Calculated properties

formula	symmetry	system	lab value	functional	remark	result
PdSnSe4	-	free-standing 2D crystal	-	MS-B86bl	-	theoretical largest E_g near the Fermi energy 0.774 eV; theoretical electronic gap between occupied and empty levels 0.774 eV
monoclinic Ag2HgSnSSe3	Cm	Au(Hg), substituted fraction x = 1/4	-	HSE06	-	theoretical largest E_g near the Fermi energy 0.441 eV; theoretical electronic gap between occupied and empty levels 0.000 eV
Ag2ZnGeS4	Pmn21	Cd substituting for Zn, 1 in 4	undoped Ag2ZnGeS4 (phase not stated): band gap 2.5 eV (powder)	r2SCAN	-	theoretical largest E_g near the Fermi energy 1.175 eV; theoretical electronic gap between occupied and empty levels 1.175 eV
CsRbPdSe2	Imm2	neutral O interstitial, 35-atom cell	-	DD-r²SCANH	-	theoretical largest E_g near the Fermi energy 2.285 eV; theoretical electronic gap between occupied and empty levels 2.285 eV
tetragonal BeZn4S5	I-4m2	-	-	PBEsol	-	theoretical largest E_g near the Fermi energy 2.475 eV; theoretical electronic gap between occupied and empty levels 2.475 eV
rhombohedral SrLa2RuO6	R-3	Cl(O), substituted fraction x = 1/24	-	HSE06	-	theoretical largest E_g near the Fermi energy 1.694 eV; theoretical electronic gap between occupied and empty levels 1.694 eV; total magnetic moment per cell 7 Bohr magnetons; maximum atom-resolved spin moment 1.393 Bohr magnetons
rhombohedral Ga3NP2	R3	O(i) (q = 0), 24-atom host supercell	-	r²SCAN+D3(BJ)	-	theoretical largest E_g near the Fermi energy 0.259 eV; theoretical electronic gap between occupied and empty levels 0.259 eV
melilite Sr2CoGe2O7	-	-	ordered moment 2.81 μB (for Co, 2.5 K, neutron powder diffraction)	RS-DDH	-	theoretical largest E_g near the Fermi energy 4.371 eV; theoretical electronic gap between occupied and empty levels 4.371 eV; maximum atom-resolved spin moment 2.607 Bohr magnetons
rhombohedral TlCu2InCl6	R-3	Al(In), substituted fraction x = 1/4	-	WC	-	theoretical largest E_g near the Fermi energy 1.016 eV; theoretical electronic gap between occupied and empty levels 1.016 eV
CuSn2GaO4	C2/m	-	-	PBEsol	-	theoretical largest E_g near the Fermi energy 0.736 eV; theoretical electronic gap between occupied and empty levels 0.736 eV
MgAl2O4 spinel	Fd-3m	-	-	HSE06	-	theoretical largest E_g near the Fermi energy 7.206 eV; theoretical electronic gap between occupied and empty levels 7.206 eV
cubic CaMgGa2	Fm-3m	Zn(Mg), substituted fraction x = 1/8	-	PBE0	-	theoretical largest E_g near the Fermi energy 0.464 eV; theoretical electronic gap between occupied and empty levels 0.464 eV
orthorhombic BaSi2	-	Ru(Si) (site 2 of 3), substituted fraction x = 1/16	undoped BaSi2 (orthorhombic, BaSi2 type, Pnma): band gap 1.3 eV (300 K, indirect; one of two listed values)	HSEsol	-	theoretical largest E_g near the Fermi energy 0.290 eV; theoretical electronic gap between occupied and empty levels 0.290 eV
CaCoF5	C2/c	neutral Co interstitial, 28-atom cell	-	HSE06	not the ground state; doubtful: the result may owe much to the strain of another method's geometry	theoretical largest E_g near the Fermi energy 0.861 eV; theoretical electronic gap between occupied and empty levels 0.071 eV
pavonite (AgBi3S5)	-	Cd(Bi) (site 1 of 3), substituted fraction x = 1/18	undoped AgBi3S5 (C2/m): band gap 0.6 eV (polycrystal, 295 K, diffuse reflectance absorption edge)	MS1	-	theoretical largest E_g near the Fermi energy 0.753 eV; theoretical electronic gap between occupied and empty levels 0.000 eV
monoclinic K3SiTe3	C2/m	V(Si) (q = 0), 28-atom host supercell	-	DD-RSH-CAM	-	theoretical largest E_g near the Fermi energy 2.156 eV; theoretical electronic gap between occupied and empty levels 2.156 eV
tetragonal MgAl2Se4	I-4	Se(i) (q = 0), 56-atom host supercell	-	PBEsol	-	theoretical largest E_g near the Fermi energy 2.066 eV; theoretical electronic gap between occupied and empty levels 2.066 eV
cubic Y2O3	Ia-3	W substituting for Y (site 2 of 2), 1 in 16	undoped Y2O3 (Ia-3): band gap 5.6 eV (approximate)	HSEsol	-	theoretical largest E_g near the Fermi energy 3.471 eV; theoretical electronic gap between occupied and empty levels 1.746 eV; total magnetic moment per cell 3 Bohr magnetons
rhombohedral Mg3V2O8	R-3m	H(O) (3-fold site), substituted fraction x = 1/32	undoped Mg3V2O8 (Cmce): optical gap 3.85 eV (fundamental absorption boundary, optical absorption)	LDA	doubtful	theoretical largest E_g near the Fermi energy 2.979 eV
chalcopyrite ZnGeAs2	-	-	band gap 1.16 eV (chalcopyrite)	HSEsol	-	theoretical largest E_g near the Fermi energy 0.932 eV; theoretical electronic gap between occupied and empty levels 0.932 eV
orthorhombic ScAgZrSe4	Imma	-	-	MS1	-	theoretical largest E_g near the Fermi energy 0.438 eV; theoretical electronic gap between occupied and empty levels 0.438 eV
triclinic InPS2Se2	P1	-	-	HSE06	-	theoretical largest E_g near the Fermi energy 3.047 eV; theoretical electronic gap between occupied and empty levels 3.047 eV
tetragonal AgCuCdSnSe4	I-4	-	-	HSE06	-	theoretical largest E_g near the Fermi energy 0.698 eV; theoretical electronic gap between occupied and empty levels 0.698 eV
triclinic Cd5Hg2Se7	P1	V(Hg) (q = 0) (site 1 of 2), 28-atom host supercell	-	HSE06	-	theoretical largest E_g near the Fermi energy 1.207 eV; theoretical electronic gap between occupied and empty levels 0.000 eV